Relaxed structures from a DFT study of Cd on Ge's site in GeO2 (P3121)

They can include metastable forms and reference structures, such as a clean host or a free molecule. Learned potentials proposed many of the starting structures, and made any amorphous part.

A periodic cell (CdGe23O48, charge -2), relaxed in r2SCAN with forces of up to 0.18 eV/Å left:
72
Lattice="-4.9875 -8.6387 0 -9.9751 0 0 0 0 -11.3487" pbc="T T T"
O -11.551 -8.57 -11.258
Ge -3.837 -6.039 -11.281
Ge -10.999 -2.106 -11.217
O -4.404 -4.371 -11.001
O -9.314 -4.785 -10.796
O -1.607 -0.488 -10.839
O -8.621 -7.322 -9.954
O -6.3 -2.555 -10.045
O -4.325 -6.956 -9.913
O -11.389 -3.247 -9.921
Ge -5.364 -3.97 -9.566
Ge -7.543 -8.608 -9.453
Cd -12.923 -8.547 -9.479
Ge -10.323 -4.551 -9.354
O -6.431 -5.269 -8.984
O -9.205 -1.581 -8.999
O -11.3 -5.921 -8.857
O -3.584 -1.281 -8.92
O -6.561 -8.074 -8.103
O -4.311 -3.811 -8.146
O -9.32 -4.183 -7.947
O -11.55 -8.569 -7.793
Ge -5.977 -6.452 -7.74
Ge -8.734 -2.525 -7.65
Ge -3.574 -2.343 -7.523
Ge -11.032 -6.975 -7.423
O -4.327 -6.726 -7.178
O -7.013 -2.706 -7.189
O -9.3 -6.996 -7.044
O -1.969 -2.76 -6.945
O -6.812 -5.932 -6.236
O -4.496 -1.631 -6.199
O -9.373 -1.958 -6.075
O -11.818 -6.121 -6.044
Ge -6.221 -1.85 -5.873
Ge -13.535 -6.217 -5.675
Ge -8.458 -6.248 -5.702
Ge -11.027 -2.163 -5.546
O -4.134 -4.621 -5.196
O -1.608 -0.537 -5.15
O -6.847 -0.357 -5.187
O -9.231 -4.806 -5.058
O -6.3 -2.92 -4.43
O -13.918 -7.339 -4.348
O -8.604 -7.341 -4.313
O -11.28 -3.224 -4.159
Ge -5.239 -4.196 -3.878
Ge -7.901 -0.036 -3.819
Ge -2.627 -0.047 -3.804
Ge -10.25 -4.576 -3.623
O -6.299 -5.532 -3.4
O -8.934 -1.377 -3.295
O -3.642 -1.384 -3.311
O -11.293 -5.845 -3.043
O -11.882 -8.381 -2.417
O -6.644 -8.209 -2.409
O -4.257 -3.899 -2.439
O -9.139 -4.061 -2.33
Ge -6.102 -6.586 -1.998
Ge -8.581 -2.444 -1.915
Ge -3.512 -2.409 -1.872
Ge -11.28 -6.956 -1.565
O -4.441 -6.722 -1.475
O -6.871 -2.524 -1.492
O -9.523 -7.053 -1.324
O -1.865 -2.694 -1.333
O -7 -5.936 -0.618
O -4.348 -1.579 -0.573
O -12.086 -5.924 -0.373
O -9.353 -1.846 -0.444
Ge -6.077 -1.579 -0.191
Ge -8.617 -6.289 -0.027

A periodic cell (CdGe23O48), relaxed in r2SCAN with forces of up to 0.41 eV/Å left:
72
Lattice="-4.9875 -8.6387 0 -9.9751 0 0 0 0 -11.3487" pbc="T T T"
Ge -8.574 -6.119 -11.303
O -4.368 -4.479 -11.021
Ge -5.986 -1.66 -10.986
O -8.998 -4.507 -10.757
O -1.671 -0.393 -10.79
O -6.554 -0.031 -10.251
O -8.792 -7.284 -9.97
O -11.416 -3.142 -10.026
O -3.979 -6.866 -9.857
O -6.17 -2.836 -9.716
Cd -9.121 -0.238 -9.585
Ge -7.764 -8.613 -9.472
Ge -5.202 -4.301 -9.475
Ge -10.07 -4.132 -9.373
O -11.076 -5.646 -9.247
O -9.08 -2.232 -8.999
O -3.784 -1.318 -8.956
O -6.388 -5.476 -8.903
O -11.503 -8.545 -8.77
O -6.618 -8.24 -8.182
O -4.091 -4.027 -8.115
Ge -10.991 -6.879 -8.032
O -9.323 -4.366 -7.738
Ge -6.171 -6.633 -7.585
Ge -3.555 -2.438 -7.593
Ge -8.627 -2.768 -7.37
O -9.45 -7.174 -7.171
O -4.542 -7.039 -7.077
O -1.873 -2.587 -7.089
O -6.916 -2.771 -6.988
O -11.902 -6.373 -6.567
O -7.056 -6.052 -6.189
O -4.397 -1.799 -6.181
O -9.379 -1.733 -6.133
Ge -13.494 -6.346 -5.828
Ge -8.759 -6.296 -5.78
Ge -1.098 -1.894 -5.653
Ge -6.052 -2.033 -5.635
O -4.114 -4.77 -5.246
O -9.199 -4.69 -5.158
O -6.665 -0.452 -5.177
O -1.789 -0.345 -5.193
O -13.61 -7.296 -4.341
O -8.894 -7.324 -4.337
O -6.209 -3.088 -4.237
O -11.21 -2.922 -4.229
Ge -12.61 -8.62 -3.768
Ge -7.829 -8.619 -3.81
Ge -5.144 -4.436 -3.834
Ge -10.126 -4.218 -3.726
O -6.218 -5.74 -3.351
O -11.211 -5.538 -3.316
O -3.899 -1.307 -3.312
O -8.681 -1.269 -3.201
O -6.843 -8.274 -2.38
O -11.639 -8.175 -2.361
O -4.266 -3.944 -2.378
O -9.113 -3.831 -2.313
Ge -6.111 -6.744 -1.899
Ge -11.101 -6.565 -1.887
Ge -3.747 -2.335 -1.881
Ge -8.541 -2.252 -1.741
O -2.046 -2.584 -1.467
O -4.434 -6.954 -1.406
O -9.435 -6.755 -1.355
O -6.922 -2.19 -1.059
O -11.994 -5.853 -0.561
O -6.895 -6.026 -0.487
O -9.546 -1.627 -0.425
O -4.402 -1.52 -0.429
Ge -3.682 -6.091 -0.028
Ge -1.257 -2.018 -0.018

A periodic cell (CdGe23O48, charge +2), relaxed in r2SCAN with forces of up to 0.37 eV/Å left:
72
Lattice="-4.9875 -8.6387 0 -9.9751 0 0 0 0 -11.3487" pbc="T T T"
Ge -8.676 -6.107 -11.288
O -4.601 -4.553 -10.91
O -1.623 -0.313 -10.936
O -9.031 -4.485 -10.743
O -11.313 -2.951 -10.066
O -13.585 -7.116 -9.992
O -6.181 -2.821 -9.965
O -12.222 -7.77 -9.923
O -8.808 -7.271 -9.942
Ge -7.744 -8.619 -9.617
Ge -10.019 -3.971 -9.343
Ge -5.34 -4.168 -9.193
O -11.196 -5.346 -9.1
O -3.703 -1.331 -9.026
O -9.011 -2.242 -8.897
O -6.343 -5.539 -8.843
O -11.998 -7.958 -8.562
Cd -9.367 -0.172 -8.602
O -6.596 -8.221 -8.265
O -4.051 -3.949 -8.048
Ge -11.108 -6.486 -7.801
O -9.173 -4.437 -7.759
Ge -3.423 -2.342 -7.61
Ge -6.262 -6.656 -7.475
Ge -8.499 -2.869 -7.297
O -9.601 -7.099 -7.092
O -1.741 -2.538 -7.14
O -4.571 -7.016 -7.048
O -6.754 -2.791 -7.041
O -11.981 -6.043 -6.326
O -9.282 -1.718 -6.161
O -4.289 -1.683 -6.223
O -7.117 -6.055 -6.103
Ge -13.574 -6.347 -5.676
Ge -8.841 -6.263 -5.724
Ge -5.929 -1.978 -5.666
Ge -10.983 -1.882 -5.657
O -1.657 -0.282 -5.282
O -4.253 -4.798 -5.167
O -9.272 -4.644 -5.167
O -6.645 -0.429 -5.228
O -13.722 -7.461 -4.327
O -8.901 -7.332 -4.315
O -6.16 -2.994 -4.253
O -11.273 -2.919 -4.267
Ge -7.748 -8.591 -3.925
Ge -5.226 -4.39 -3.752
Ge -7.632 -0.095 -3.789
Ge -10.257 -4.266 -3.742
O -3.723 -1.379 -3.503
O -11.313 -5.629 -3.389
O -6.323 -5.667 -3.279
O -8.575 -1.488 -3.274
O -6.849 -8.289 -2.43
O -11.737 -8.227 -2.339
O -9.273 -3.999 -2.309
O -4.23 -3.939 -2.323
Ge -3.404 -2.358 -2.092
Ge -6.238 -6.74 -1.88
Ge -11.152 -6.617 -1.933
Ge -8.477 -2.499 -1.827
O -1.747 -2.564 -1.571
O -6.818 -3.015 -1.473
O -4.549 -6.921 -1.378
O -9.527 -6.817 -1.31
O -12.04 -5.753 -0.647
O -4.307 -1.812 -0.644
O -6.988 -6.025 -0.461
O -9.279 -1.674 -0.486
Ge -5.57 -2.965 -0.274
Ge -3.696 -6.04 -0.138
Ge -10.989 -1.913 -0.096

A periodic cell (CdGe23O48, charge +4), relaxed in r2SCAN with forces of up to 0.62 eV/Å left:
72
Lattice="-4.9875 -8.6387 0 -9.9751 0 0 0 0 -11.3487" pbc="T T T"
Ge -11.104 -1.983 -11.28
O -9.279 -4.621 -10.875
O -7.223 -0.593 -10.867
O -4.079 -4.377 -10.818
O -1.627 -0.355 -10.829
Cd -10.445 -8.216 -10.098
O -6.533 -3.195 -9.966
O -8.524 -7.206 -9.909
O -11.238 -2.958 -9.805
Ge -5.276 -4.355 -9.514
O -8.08 -0.79 -9.545
Ge -7.495 -8.593 -9.376
Ge -10.277 -4.377 -9.44
O -11.175 -5.892 -9.089
O -6.002 -5.905 -9.137
O -3.83 -1.097 -8.988
O -13.009 -8.326 -8.884
O -11.679 -8.367 -8.062
O -9.197 -4.257 -8.052
O -4.441 -3.832 -8.065
O -6.557 -8.319 -7.931
Ge -5.945 -6.703 -7.558
Ge -3.774 -2.277 -7.625
Ge -11.163 -6.688 -7.486
O -2.114 -2.58 -7.148
O -9.514 -7.104 -7.013
O -4.303 -6.835 -6.984
O -7.039 -2.863 -6.787
Ge -8.717 -3.297 -6.694
O -6.954 -5.925 -6.324
O -11.899 -5.809 -6.173
O -9.591 -1.883 -6.178
O -4.575 -1.543 -6.238
Ge -8.544 -6.372 -5.742
Ge -1.325 -1.949 -5.718
Ge -3.562 -6.129 -5.553
Ge -6.162 -1.881 -5.586
O -9.15 -4.64 -5.366
O -1.842 -0.367 -5.168
O -6.854 -0.318 -5.176
O -4.165 -4.546 -5.062
O -11.455 -3.104 -4.37
O -13.744 -7.178 -4.152
O -8.694 -7.195 -4.202
O -6.215 -2.838 -4.087
Ge -10.333 -4.367 -3.946
Ge -12.804 -8.615 -3.734
Ge -5.289 -4.272 -3.748
Ge -2.797 -0.005 -3.739
O -11.097 -5.898 -3.576
O -6.296 -5.652 -3.386
O -8.888 -1.325 -3.347
O -3.897 -1.29 -3.219
O -9.374 -4.036 -2.521
O -11.807 -8.281 -2.301
O -6.79 -8.293 -2.318
O -4.291 -3.943 -2.185
Ge -11.095 -6.702 -1.997
Ge -6.16 -6.7 -1.967
Ge -8.753 -2.468 -2.017
Ge -3.789 -2.199 -1.727
O -7.095 -2.846 -1.525
O -4.499 -6.745 -1.365
O -2.176 -2.619 -1.21
O -9.664 -7.112 -1.013
O -11.962 -5.615 -0.883
Ge -3.692 -5.265 -0.906
O -6.972 -5.84 -0.652
O -9.474 -1.855 -0.537
O -4.835 -1.581 -0.438
Ge -8.551 -6.128 -0.012
Ge -6.47 -2.196 -0.044

A periodic cell (CdGe23O48, charge -1, atomic moments summing to 0.9 μB), relaxed in r2SCAN:
72
Lattice="-4.9875 -8.6387 0 -9.9751 0 0 0 0 -11.3487" pbc="T T T"
Ge -11.05 -2.056 -11.273
O -6.585 -0.082 -11.144
O -4.353 -4.47 -10.959
O -1.666 -0.451 -10.857
O -9.289 -4.742 -10.817
O -8.69 -7.32 -9.953
O -4.269 -7.094 -10.034
O -6.295 -2.706 -9.985
O -11.364 -3.163 -9.927
Cd -12.872 -8.589 -9.465
Ge -7.614 -8.616 -9.46
Ge -5.322 -4.101 -9.523
Ge -10.299 -4.47 -9.386
O -6.388 -5.401 -8.966
O -11.287 -5.848 -8.911
O -9.184 -1.498 -8.861
O -3.665 -1.294 -8.946
O -6.62 -8.143 -8.09
O -4.277 -3.868 -8.112
O -9.29 -4.13 -7.973
O -11.528 -8.507 -7.831
Ge -6.03 -6.542 -7.661
Ge -11.007 -6.884 -7.482
Ge -8.704 -2.509 -7.541
Ge -3.582 -2.355 -7.55
O -4.348 -6.792 -7.184
O -9.294 -6.948 -7.062
O -6.99 -2.703 -7.113
O -1.943 -2.685 -7.004
O -6.828 -5.972 -6.175
O -4.471 -1.669 -6.187
O -11.824 -6.092 -6.103
O -9.384 -1.887 -6.017
Ge -6.163 -1.926 -5.764
Ge -13.53 -6.241 -5.703
Ge -8.493 -6.235 -5.669
Ge -11.075 -2.037 -5.589
O -4.158 -4.666 -5.194
O -6.788 -0.391 -5.175
O -1.703 -0.436 -5.178
O -9.2 -4.725 -5.112
O -13.854 -7.353 -4.361
O -8.714 -7.319 -4.286
O -6.28 -2.978 -4.34
O -11.299 -3.094 -4.196
Ge -5.232 -4.29 -3.838
Ge -7.826 -0.022 -3.8
Ge -2.727 -0.035 -3.8
Ge -10.223 -4.408 -3.705
O -6.328 -5.597 -3.38
O -3.728 -1.393 -3.324
O -11.294 -5.699 -3.204
O -8.871 -1.327 -3.239
O -11.795 -8.292 -2.41
O -6.733 -8.256 -2.394
O -4.238 -3.958 -2.415
O -9.168 -3.998 -2.344
Ge -6.142 -6.655 -1.978
Ge -8.571 -2.411 -1.867
Ge -3.542 -2.428 -1.899
Ge -11.212 -6.758 -1.774
O -4.452 -6.782 -1.536
O -9.512 -6.978 -1.36
O -1.877 -2.68 -1.382
O -6.871 -2.564 -1.443
O -6.978 -5.982 -0.573
O -12.051 -5.95 -0.452
O -4.342 -1.655 -0.539
O -9.373 -1.81 -0.411
Ge -6.053 -1.71 -0.103
Ge -8.621 -6.272 -0.014
Ge -3.796 -6.104 -0.028

A periodic cell (CdGe23O48, charge +1, atomic moments summing to 0.9 μB), relaxed in r2SCAN with forces of up to 0.40 eV/Å left:
72
Lattice="-4.9875 -8.6387 0 -9.9751 0 0 0 0 -11.3487" pbc="T T T"
Ge -8.631 -6.135 -11.269
O -4.631 -4.45 -11.045
O -1.57 -0.413 -10.848
O -8.989 -4.515 -10.714
O -11.412 -3.168 -10.158
O -8.745 -7.308 -9.941
O -4.128 -6.761 -9.909
O -6.194 -2.872 -9.912
Cd -9.23 -0.207 -9.65
Ge -7.687 -8.632 -9.526
O -11.898 -8.374 -9.448
Ge -5.317 -4.321 -9.31
Ge -10.054 -4.048 -9.35
O -11.095 -5.534 -9.116
O -9.19 -2.223 -8.987
O -3.707 -1.337 -9.029
O -6.471 -5.495 -8.76
O -6.509 -8.269 -8.234
O -11.788 -8.156 -8.122
O -4.076 -4.006 -8.118
Ge -10.969 -6.522 -7.699
O -9.269 -4.336 -7.714
Ge -3.511 -2.4 -7.633
Ge -6.115 -6.704 -7.498
Ge -8.606 -2.722 -7.378
O -4.429 -6.95 -7.08
O -6.871 -2.642 -7.102
O -1.831 -2.582 -7.143
O -9.412 -7.039 -7.039
O -11.863 -5.987 -6.265
O -4.372 -1.725 -6.253
O -6.936 -6.102 -6.07
O -9.342 -1.73 -6.107
Ge -13.502 -6.29 -5.708
Ge -8.651 -6.212 -5.671
Ge -11.048 -1.902 -5.692
Ge -6.027 -1.946 -5.7
O -1.698 -0.305 -5.28
O -4.188 -4.739 -5.185
O -6.623 -0.381 -5.158
O -9.152 -4.622 -5.1
O -13.687 -7.364 -4.32
O -8.833 -7.268 -4.263
O -11.299 -2.961 -4.302
O -6.245 -3.023 -4.324
Ge -7.739 -8.581 -3.905
Ge -5.248 -4.378 -3.827
Ge -10.241 -4.263 -3.753
Ge -7.644 -0.019 -3.757
O -3.767 -1.337 -3.519
O -11.294 -5.609 -3.34
O -6.347 -5.64 -3.302
O -8.637 -1.378 -3.228
O -6.82 -8.29 -2.419
O -4.283 -3.908 -2.393
O -11.739 -8.198 -2.299
O -9.307 -3.93 -2.29
Ge -3.483 -2.345 -2.127
Ge -6.197 -6.725 -1.917
Ge -11.168 -6.584 -1.87
Ge -8.512 -2.433 -1.824
O -1.816 -2.561 -1.626
O -4.497 -6.882 -1.481
O -6.844 -2.86 -1.446
O -9.524 -6.793 -1.288
O -4.339 -1.751 -0.669
O -12.077 -5.795 -0.569
O -6.954 -6.042 -0.48
O -9.368 -1.687 -0.448
Ge -5.608 -2.876 -0.224
Ge -3.768 -6.062 -0.093
Ge -11.093 -2.033 -0.102

A periodic cell (CdGe23O48, charge +3, atomic moments summing to 0.8 μB), relaxed in r2SCAN with forces of up to 0.24 eV/Å left:
72
Lattice="-4.9875 -8.6387 0 -9.9751 0 0 0 0 -11.3487" pbc="T T T"
Ge -11.063 -2.026 -11.291
O -7.1 -0.483 -11.064
O -9.319 -4.682 -10.87
O -4.025 -4.501 -10.789
O -1.653 -0.413 -10.846
Cd -10.682 -8.082 -9.986
O -8.628 -7.272 -9.98
O -6.448 -3.095 -10.046
O -11.23 -2.991 -9.811
Ge -5.285 -4.299 -9.556
Ge -7.577 -8.627 -9.433
Ge -10.272 -4.408 -9.411
O -8.607 -0.961 -9.257
O -6.117 -5.798 -9.148
O -11.197 -5.876 -8.995
O -3.86 -1.14 -8.982
O -8.528 -0.065 -8.461
O -9.137 -4.199 -8.079
O -4.427 -3.85 -8.086
O -6.624 -8.261 -8.007
O -11.637 -8.393 -7.942
Ge -6.024 -6.646 -7.606
Ge -3.767 -2.299 -7.626
Ge -11.198 -6.754 -7.411
O -2.1 -2.589 -7.141
O -9.495 -7.019 -6.997
O -4.386 -6.787 -7.015
O -7.022 -2.882 -6.755
Ge -8.707 -3.293 -6.672
O -6.957 -5.905 -6.292
O -9.582 -1.868 -6.178
O -4.539 -1.572 -6.217
O -11.947 -5.822 -6.142
Ge -8.547 -6.335 -5.71
Ge -1.317 -1.922 -5.725
Ge -3.621 -6.124 -5.579
Ge -6.14 -1.875 -5.586
O -9.151 -4.593 -5.348
O -6.865 -0.323 -5.209
O -1.833 -0.331 -5.205
O -4.194 -4.54 -5.06
O -11.436 -3.038 -4.347
O -13.8 -7.208 -4.203
O -8.708 -7.193 -4.19
O -6.181 -2.806 -4.069
Ge -10.308 -4.285 -3.895
Ge -12.811 -8.606 -3.768
Ge -7.769 -8.635 -3.76
Ge -5.289 -4.26 -3.724
O -11.105 -5.803 -3.582
O -6.34 -5.606 -3.359
O -8.857 -1.322 -3.316
O -3.807 -1.349 -3.273
O -9.286 -4 -2.515
O -11.725 -8.262 -2.421
O -6.754 -8.289 -2.358
O -4.209 -3.988 -2.205
Ge -11.048 -6.693 -2.048
Ge -6.163 -6.691 -1.967
Ge -8.642 -2.444 -1.968
Ge -3.665 -2.241 -1.768
O -4.476 -6.755 -1.458
O -6.989 -2.825 -1.511
O -9.512 -7.041 -1.256
O -2.043 -2.681 -1.283
O -11.93 -5.686 -0.875
Ge -3.658 -5.308 -0.921
O -6.932 -5.898 -0.591
O -9.426 -1.863 -0.507
O -4.623 -1.651 -0.449
Ge -6.356 -1.999 -0.086
Ge -8.559 -6.16 -0.049

A periodic cell (CdGe23O48), relaxed in r2SCAN with forces of up to 0.40 eV/Å left:
72
Lattice="-4.9875 -8.6387 0 -9.9751 0 0 0 0 -11.3487" pbc="T T T"
Ge -8.62 -6.26 -11.286
Ge -1.243 -1.938 -11.346
O -4.338 -4.034 -11.194
Ge -6.372 -2.189 -11.126
O -9.237 -4.676 -10.844
O -1.82 -0.361 -10.826
O -4.299 -6.24 -10.179
O -7.354 -0.898 -10.223
O -8.779 -7.283 -9.853
O -11.267 -3.001 -9.934
O -6.376 -3.304 -9.796
Ge -5.118 -4.581 -9.558
Ge -7.745 -8.628 -9.377
Ge -10.196 -4.297 -9.401
O -8.471 -1.408 -9.419
Cd -13.006 -7.536 -9.185
O -3.808 -1.325 -8.931
O -11.115 -5.682 -8.819
O -6.388 -5.585 -8.752
O -4.059 -4.078 -8.208
O -9.13 -3.828 -8.082
O -6.606 -8.325 -8.047
O -11.57 -8.259 -7.839
Ge -8.337 -2.289 -7.777
Ge -3.547 -2.501 -7.634
Ge -6.043 -6.739 -7.494
Ge -10.835 -6.764 -7.393
O -4.291 -6.907 -7.165
O -1.841 -2.665 -7.209
O -6.761 -2.578 -7.094
O -9.133 -6.91 -6.984
O -9.339 -1.493 -6.513
O -11.753 -5.959 -6.077
O -4.274 -1.864 -6.143
O -6.678 -6.194 -5.944
Ge -10.944 -1.927 -5.869
Ge -13.434 -6.31 -5.688
Ge -5.96 -1.94 -5.653
Ge -8.371 -6.339 -5.494
O -1.726 -0.478 -5.187
O -9.018 -4.757 -5.092
O -4.169 -4.795 -5.134
O -6.495 -0.38 -5.044
O -11.108 -3.004 -4.467
O -13.726 -7.463 -4.386
O -6.249 -3.054 -4.311
O -8.716 -7.45 -4.177
Ge -10.223 -4.386 -3.866
Ge -5.276 -4.423 -3.815
Ge -2.739 -0.22 -3.755
Ge -7.664 -0.07 -3.754
O -11.276 -5.722 -3.38
O -8.667 -1.465 -3.377
O -6.454 -5.645 -3.316
O -3.894 -1.42 -3.2
O -6.692 -8.395 -2.382
O -4.329 -4.016 -2.353
O -11.837 -8.243 -2.255
O -9.425 -4 -2.338
Ge -6.214 -6.762 -1.96
Ge -11.128 -6.667 -1.891
Ge -8.721 -2.452 -1.91
Ge -3.932 -2.392 -1.696
O -4.483 -6.745 -1.608
O -9.504 -6.967 -1.297
O -7.129 -2.799 -1.253
O -2.238 -2.622 -1.274
O -9.626 -1.621 -0.655
O -12.013 -5.865 -0.574
O -6.96 -6.087 -0.503
O -4.905 -1.476 -0.501
Ge -3.783 -5.612 -0.45

A periodic cell (CdGe23O48, charge +2), relaxed in r2SCAN with forces of up to 0.25 eV/Å left:
72
Lattice="-4.9875 -8.6387 0 -9.9751 0 0 0 0 -11.3487" pbc="T T T"
Ge -1.139 -1.956 -11.33
O -7.097 -0.434 -11.26
O -9.367 -4.677 -10.855
O -1.817 -0.379 -10.913
O -4.052 -4.651 -10.704
Cd -11.273 -7.477 -10.321
O -8.873 -7.32 -10.011
O -6.337 -2.971 -9.941
O -11.289 -2.927 -9.852
Ge -7.767 -8.631 -9.484
Ge -5.266 -4.261 -9.453
Ge -10.258 -4.262 -9.382
O -6.285 -5.643 -9.051
O -11.207 -5.714 -8.9
O -3.846 -1.278 -8.948
O -8.301 -1.178 -8.805
O -13.099 -8.561 -8.313
O -11.537 -8.355 -8.146
O -6.74 -8.224 -8.112
O -9.158 -3.901 -8.068
O -4.272 -3.92 -8.036
Ge -6.15 -6.645 -7.603
Ge -3.603 -2.364 -7.572
Ge -11.115 -6.747 -7.398
Ge -8.47 -2.411 -7.434
O -4.466 -6.767 -7.119
O -1.917 -2.622 -7.123
O -9.427 -6.962 -7.013
O -6.871 -2.85 -6.871
O -6.933 -6.008 -6.153
O -9.41 -1.623 -6.171
O -11.984 -6.013 -6.091
O -4.372 -1.691 -6.121
Ge -1.118 -1.895 -5.727
Ge -8.586 -6.251 -5.62
Ge -3.701 -6.252 -5.632
Ge -6.018 -1.981 -5.591
O -6.801 -0.431 -5.291
O -9.222 -4.663 -5.211
O -1.805 -0.342 -5.245
O -4.22 -4.681 -5.023
O -13.87 -7.395 -4.303
O -11.283 -2.913 -4.298
O -8.818 -7.321 -4.221
O -6.169 -2.904 -4.076
Ge -7.794 -0.078 -3.867
Ge -10.258 -4.257 -3.838
Ge -2.824 -0.082 -3.838
Ge -5.319 -4.376 -3.698
O -11.342 -5.591 -3.431
O -6.417 -5.672 -3.297
O -3.82 -1.455 -3.318
O -8.777 -1.41 -3.292
O -11.648 -8.283 -2.588
O -6.832 -8.381 -2.389
O -9.304 -4.01 -2.381
O -4.228 -4.087 -2.179
Ge -11.097 -6.705 -2.107
Ge -6.255 -6.799 -1.936
Ge -8.605 -2.464 -1.879
Ge -3.651 -2.328 -1.807
O -4.554 -6.843 -1.451
O -6.97 -2.872 -1.374
O -9.551 -6.983 -1.314
O -2.03 -2.752 -1.301
Ge -3.744 -5.41 -0.87
O -12.04 -5.952 -0.749
O -6.978 -6.014 -0.529
O -9.466 -1.776 -0.5
O -4.539 -1.715 -0.45
Ge -8.633 -6.176 -0.027
Ge -6.275 -1.927 -0.031

A periodic cell (CdGe23O48, charge +4), relaxed in r2SCAN with forces of up to 0.53 eV/Å left:
72
Lattice="-4.9875 -8.6387 0 -9.9751 0 0 0 0 -11.3487" pbc="T T T"
Ge -8.523 -6.148 -11.325
Ge -6.287 -2.145 -11.319
Ge -1.151 -1.932 -11.277
O -9.3 -4.649 -10.862
O -7.182 -0.606 -10.854
O -1.821 -0.359 -10.861
O -4.017 -4.531 -10.752
Cd -11.055 -7.419 -10.532
O -8.8 -7.286 -9.957
O -6.414 -3.186 -9.932
O -11.181 -2.881 -9.777
Ge -5.241 -4.418 -9.463
O -7.983 -0.848 -9.53
Ge -10.224 -4.289 -9.397
Ge -2.79 -0.034 -9.424
O -6.125 -5.897 -9.125
O -11.223 -5.75 -9.018
O -3.901 -1.334 -9.007
O -12.938 -8.378 -8.854
O -11.57 -8.355 -8.139
O -6.807 -8.33 -7.993
O -9.105 -4.202 -8.05
O -4.373 -3.986 -8
Ge -6.094 -6.772 -7.586
Ge -3.73 -2.401 -7.598
Ge -11.164 -6.702 -7.476
O -2.056 -2.658 -7.107
O -9.513 -7.028 -6.983
O -4.45 -6.968 -7.006
Ge -8.674 -3.241 -6.674
O -6.982 -2.882 -6.748
O -6.976 -5.946 -6.277
O -12.006 -5.878 -6.206
O -9.554 -1.811 -6.203
O -4.479 -1.646 -6.185
Ge -8.577 -6.317 -5.682
Ge -1.293 -1.87 -5.744
Ge -3.672 -6.21 -5.623
Ge -6.081 -1.92 -5.55
O -9.146 -4.563 -5.333
O -6.8 -0.351 -5.211
O -1.841 -0.285 -5.218
O -4.224 -4.623 -5.078
O -11.386 -2.925 -4.31
O -13.758 -7.239 -4.193
O -8.765 -7.204 -4.171
O -6.178 -2.857 -4.036
Ge -10.281 -4.196 -3.893
Ge -12.765 -8.637 -3.783
Ge -2.804 -0.003 -3.77
Ge -5.292 -4.325 -3.727
O -11.143 -5.699 -3.605
O -6.344 -5.662 -3.33
O -8.796 -1.353 -3.312
O -3.832 -1.354 -3.27
O -9.309 -3.979 -2.459
O -11.697 -8.244 -2.413
O -6.803 -8.325 -2.335
O -4.236 -4.007 -2.183
Ge -11.018 -6.652 -2.146
Ge -6.167 -6.747 -1.941
Ge -8.673 -2.418 -1.912
Ge -3.701 -2.25 -1.771
O -4.484 -6.798 -1.407
O -7.031 -2.806 -1.405
O -2.114 -2.721 -1.203
O -9.606 -7.018 -1.132
Ge -3.686 -5.329 -0.901
O -11.967 -5.83 -0.829
O -6.919 -5.915 -0.569
O -9.495 -1.736 -0.517
O -4.684 -1.583 -0.47
